Simulation summary

At the r2SCAN level, ordered GaTe0.5S0.5 [R-3m, no. 166] (under biaxial strain of -0.5% in the (10-10) plane) shows a calculated band gap of 0.00 eV.

According to PET-OMat-S (machine-learned potential), Ag2GeWSe6 [R3, no. 146] (remark: without LO-TO splitting) has a highest zone-center phonon frequency of 241 cm⁻¹.

According to optB88-vdW, Cu2H2OS [Pm, no. 6] (under biaxial strain of -0.8% in the (001) plane) (remark: doubtful: it relaxed to a cell whose proportions differ from the given one's by over 8%) has an energy relative to the unstrained cell of 0.330 meV/atom and a mean in-plane stress, positive in tension of -0.355 GPa.

According to HSE06@PBE, an ultrathin sheet of ordered PbS0.5Se0.5 (remark: doubtful) has an ionization potential of 4.72 eV.

According to PBE, Ti3TaNi2Al6 [P2/m, no. 10] has a formation energy of -0.43 eV per atom.

At the PBE level, BaSrHf2O6 [Fm-3m] (-2.4% biaxial strain in the (001) plane) shows an energy relative to the unstrained cell of 21.61 meV/atom and a mean in-plane stress, positive in tension of -10.21 GPa.

At the HSE06@PBE level, Y2HfGeO7 [Cm, no. 8] (uniaxially strained by +1.6% along [010], zero transverse strain) shows a calculated smallest direct gap of 6.062 eV.

At the PBEsol level, MnPdPt3Ni3 [P4mm, no. 99] shows a volume of 13.0 Å³ per atom.

At the PBEsol level, disodium carbonate [C2/m, no. 12] (under biaxial strain of +3% in the (001) plane) shows a volume of 11.8 Å³ per atom. Experimentally, unstrained Na2CO3 (C2/m) has a volume of 11.52 Å³/atom (diffraction).

At the HSE06 level, an ultrathin sheet of molybdenum(IV) selenide shows an electron affinity of 3.83 eV.

At the r2SCAN level, TiSiO4 [Cmmm] (+2% biaxial strain in the (001) plane) shows an energy relative to the unstrained cell of 9.533 meV/atom and a mean in-plane stress, positive in tension of 8.532 GPa.

According to PBEsol, VNbO4 [I-4m2] has a formation energy of -2.56 eV per atom.

According to rigid-ion Morse (force field), scandium sesquioxide [R-3c, no. 167] (-1% strain applied along the [1-100] axis) has a volume of 11.7 Å³ per atom. Measurements on unstrained Sc2O3 (Ia-3) find a volume of 11.89 Å³/atom (296 K, diffraction).

At the HSEsol level, NaLi2Sb [Fm-3m] shows a calculated smallest direct gap of 2.382 eV.

At the PBEsol level, Ca4Te3Se [Pm-3m] shows a formation energy of -1.72 eV per atom.

According to HSE06@PBE, Sr3ZrSn2O9 [Cmmm] has a calculated band gap of 4.36 eV.

According to r2SCAN, InCu7O4 [C2/m, no. 12] (under biaxial strain of +2.25% in the (001) plane) has a volume of 14.3 Å³ per atom.

According to PBEsol, Sn3PtS7Se [R3m, no. 160] (-0.5% strain applied along the [0001] axis) (remark: without LO-TO splitting) has a highest zone-center phonon frequency of 336 cm⁻¹.

According to PBE+D3(BJ), ordered Hf0.25Zr0.75Se2 [P-3m1, no. 164] (under biaxial strain of +0.8% in the (0001) plane) has an energy relative to the unstrained cell of 1.291 meV/atom and a mean in-plane stress, positive in tension of 1.049 GPa.

At the PBE level, KLuAg8Sb4 [C2/m] (at 3 GPa) shows a volume of 21.7 Å³ per atom.

At the r2SCAN level, ScIn2AlO6 [R3] shows a formation energy of -2.64 eV per atom.

According to PBE, TlAlH4 [I-4m2, no. 119] has a formation energy of 0.15 eV per atom.

At the PW91 level, Al2CS [R-3m, no. 166] shows a calculated band gap of 0.00 eV.

According to MACE-MPA-0+D3(BJ) (machine-learned potential), ordered Hg0.5Zn0.5S [Cm, no. 8] (+3% strain applied along the [010] axis) has an energy relative to the unstrained cell of 3.227 meV/atom and a uniaxial stress, positive in tension of 1.518 GPa.

At the PBE level, W2MoO9 [Cmmm, no. 65] shows a lattice constant a of 7.438 Å, a lattice constant b of 12.87 Å, a lattice constant c of 3.820 Å, a density of 5.519 g/cm³ and a mean distance to the nearest neighbour of 1.911 Å.

According to PBEsol, InNaO [P4/mmm, no. 123] has a volume of 16.6 Å³ per atom.

At the rev-vdW-DF2 level, ordered SnTe1.5S0.5 [Cm, no. 8] shows a formation energy of -0.17 eV per atom.

According to PBE, MnCoP [Pnma, no. 62] has a net magnetic moment of 0.99 μB per atom. Experiment gives MnCoP (Pnma) a saturation moment per atom of 1.01 μB (powder, magnetization).

According to HSE06@PBE, LiInPI [R3m, no. 160] (using the LiInPBr cell parameters) has a calculated band gap of 0.99 eV.

At the PBEsol level, Nb3WO8 [P2/m, no. 10] shows a lattice constant a of 4.942 Å, a lattice constant b of 2.817 Å, a lattice constant c of 9.900 Å, a density of 7.117 g/cm³, a mean distance to the nearest neighbour of 1.994 Å and a β of the conventional cell of 90.23 °.

At the PBE level, a sheet of CuCl2 (remark: doubtful) shows a lattice constant a of 3.322 Å and a lattice constant b of 7.563 Å.

According to LDA, AgAuS [Cmcm, no. 63] has a bulk modulus of 50 GPa.